{"compound": "SiBr4", "space_group": "I-43m", "method": "HSE06+D3", "remark": "doubtful", "effective mass of electrons [m₀]": 1.25}
{"compound": "MnPdNiGa", "space_group": "I-4m2, No. 119", "method": "TASK", "DOS within ~0.2 eV of E_F [states/eV per atom]": 0.340, "average electron speed at the Fermi level [10⁵ m/s]": 6.471, "spin polarization near the Fermi level [%]": -5.69, "largest single-site spin moment (m_max) [Bohr magnetons]": 4.025}
{"compound": "VRh", "space_group": "P4/mmm", "system": "at 12 GPa", "measured": "VRh (P4/mmm) at ambient pressure: volume = 13.58 Å³/atom (diffraction)", "method": "SCAN", "cell volume per atom [Å³ per atom]": 13}
{"compound": "AuRhSe2", "space_group": "P63/mmc", "method": "N12", "lowest zone-center optical phonon frequency (negative if imaginary) [cm⁻¹]": 22.19}